LuTiO3 in Cc was studied in r2SCAN+U, where its shear modulus equals 82 GPa and its Young's modulus equals 212 GPa. Within r2SCAN, BaCr2SnS5 in P-1 is found to have a volume of 24.6 Å³/atom. Al3VO6 in R3 was studied in r2SCAN+U, where its largest atomic moment equals 1.53 μB, its magnetisation equals 0.00 T and its lead of parallel spins over the best other order equals -2 meV per magnetic atom. Within r2SCAN, MnNb2N3 in Pca21 is found to have a magnetic moment of 0.00 μB/atom. PbHgO3 in R-3 was studied in r2SCAN, where its density equals 10.43 g/cm³, its energy above competing phases equals 37 meV/atom, its cohesive energy equals 3.06 eV/atom and its states at Fermi level equals 0.05 per eV per atom. Within r2SCAN with spin-orbit coupling, self-consistent, ThMnAl in Imma is found to have a self-consistent anisotropy constant K in r2SCAN of 0.82 MJ/m³ and a self-consistent anisotropy energy per magnetic atom in r2SCAN of 0.320 meV. Within r2SCAN+U, CuCrTiO4 in P31m is found to have a density of 5.05 g/cm³ and an energy above competing phases of 52 meV/atom. Within r2SCAN, La4Zn5P in P-3m1 is found to have a volume of 23.6 Å³/atom. Within r2SCAN, calcium carbodiimide in Pnnm is found to have a volume of 13.8 Å³/atom. In the lab, CaCN2 (R-3m) shows a volume of 14.54 Å³/atom (diffraction). Within r2SCAN, HfAuGa in F-43m is found to have a volume of 20.0 Å³/atom. Ba2GeTe2Se2 in Pnma was studied in r2SCAN+rVV10, where its formation energy equals -1.39 eV/atom. YZn2 in Imma was studied in r2SCAN, where its bulk modulus equals 73 GPa. Within r2SCAN, SrInAlO4 in P1 is found to have a formation energy of -2.67 eV/atom. Co2Mo5N8 in P2/c was studied in r2SCAN, where its density equals 7.74 g/cm³, its energy above competing phases equals 12 meV/atom, its cohesive energy equals 5.50 eV/atom and its states at Fermi level equals 0.03 per eV per atom. GdSc3O6 in Pnma was studied in r2SCAN (remark: the magnetic order is undecided), where its largest atomic moment equals 6.86 μB, its magnetisation equals 0.00 T and its lead of parallel spins over the best other order equals 0.0 meV per magnetic atom. Within HSE06, BaRu2O6 in P-31m is found to have a calculated band gap of 2.20 eV.